Calculated properties

* TaSSe, sheet, +2% uniaxial strain along a shortest lattice vector: r²SCAN (remark: doubtful) work function 5.87 eV
* LuHI2 [P6_3/mmc], under uniaxial strain of -0.8% in the [11-20] direction: HSE06+D3 lattice constant a 3.914 Å, mean distance to the nearest neighbour 2.655 Å, shortest distance from I to its first shell of neighbours 3.066 Å, longest distance from I to its first shell of neighbours 3.076 Å
* niobium chromium fluoride NbCrF6 [P4/mmm], at the lattice parameters of NbMoF6: PBEsol density of states within about 0.2 eV of the Fermi level 0.789 states/eV per atom, spin polarisation near the Fermi level 36.21 %, largest spin moment on one atom 3.014 μB
* sodium silver hafnium telluride NaAg3HfTe4 [P-43m]: HSE06 energy of formation -0.64 eV per atom
* tantalum niobium carbide TaNb4C5 [R-3m], 6 GPa: r²SCAN+rVV10 density of states within about 0.2 eV of the Fermi level 0.364 states/eV per atom
* hafnium germanide HfGe2 [I4/mmm]: vdW-DF3-opt2 volume 17.7 Å³ per atom [lab value: HfGe2 (Cmcm): volume = 18.03 Å³/atom (diffraction)]
* FePt3 intermetallic [I4/mmm]: LDA net moment 0.89 μB per atom [lab value: FePt3 (disordered fcc, Fm-3m): saturation moment per atom = 1 μB (disordered by cold working, low temperature)]
* BaSrSeTe [R3m]: PET-MAD-S 1.6 (machine-learned potential) lowest optical phonon at the zone centre (negative if imaginary) 80.13 cm⁻¹
* PdSn3 intermetallic [Pmmn], under biaxial strain of +1% in the (001) plane: MACE-MPA-0 (machine-learned potential) energy relative to the unstrained cell 0.909 meV/atom, mean in-plane stress, positive in tension 0.602 GPa
* UAgAl intermetallic [P6_3/mmc]: SevenNet-l3i5 (machine-learned potential) (remark: without LO-TO splitting) top optical phonon 255 cm⁻¹
* RuGa2 intermetallic [P4/mmm]: SCAN (remark: doubtful: it includes the strain energy of another functional's geometry) energy of formation -0.29 eV per atom [lab value: RuGa2 (Fddd): formation enthalpy = -123 kJ/mol, or -0.425 eV per atom (give or take 0.017, by direct synthesis calorimetry)]
* Rh3Pb2S2 [R-3m], -0.8% biaxial strain in the (0001) plane: optB88-vdW volume 19.7 Å³ per atom
* ruthenium vanadium oxide Ru2VO6 [P-42_1m]: HSE06 density of states within about 0.4 eV of the Fermi level 0.280 states/eV per atom
* NbPd2Al intermetallic [P4/mmm]: r²SCAN lattice constant a 2.867 Å, lattice constant c 7.343 Å, density 9.154 g/cm³, mean distance to the nearest neighbour 2.656 Å
* CoCu8 intermetallic [I4/mmm]: PBEsol density of states within about 0.2 eV of the Fermi level 0.713 states/eV per atom, spin polarisation near the Fermi level -56.62 %, largest spin moment on one atom 1.077 μB
* molybdenum manganese iridium germanide MoMnIrGe [F-43m], under uniaxial strain of -2% in the [001] direction: PBEsol (remark: doubtful) density of states within about 0.2 eV of the Fermi level 0.338 states/eV per atom, mean Fermi velocity 3.386 10⁵ m/s, spin polarisation near the Fermi level 43.22 %, largest spin moment on one atom 2.618 μB, magnetocrystalline anisotropy (positive for an easy axis) -0.078 meV/atom, magnetocrystalline anisotropy per volume (positive for an easy axis) -0.915 MJ/m³
* C4H10F4GeS2 [P2_1/c], 3 GPa: HSE06+D3(BJ) (remark: without LO-TO splitting) top optical phonon 3242 cm⁻¹
* Pd2Co3In3 [P-62m]: r²SCAN density of states within about 0.2 eV of the Fermi level 0.486 states/eV per atom, spin polarisation near the Fermi level -31.11 %, largest spin moment on one atom 1.724 μB
* La2Sc4As2S [Cm]: HSE12s calculated band gap 0.00 eV
* TaMo2CN2 [P3m1]: WC density of states within about 0.2 eV of the Fermi level 0.348 states/eV per atom
* CrGeAl2 [I4/mmm]: BEEF-vdW calculated band gap 0.00 eV
* cesium cadmium cobalt hydride CsCdCoH6 [P312]: PBEsol calculated band gap 1.78 eV
* InGa2Sc3N6 [Amm2], +1% biaxial strain in the (001) plane: r²SCAN lattice constant a 4.613 Å, lattice constant b 3.629 Å, lattice constant c 18.65 Å, density 5.035 g/cm³, mean distance to the nearest neighbour 2.050 Å, shortest distance from N to its first shell of neighbours 1.971 Å
* Mg4CoSTe4 [I-4]: PET-OMat-S (machine-learned potential) (remark: without LO-TO splitting) top optical phonon 304 cm⁻¹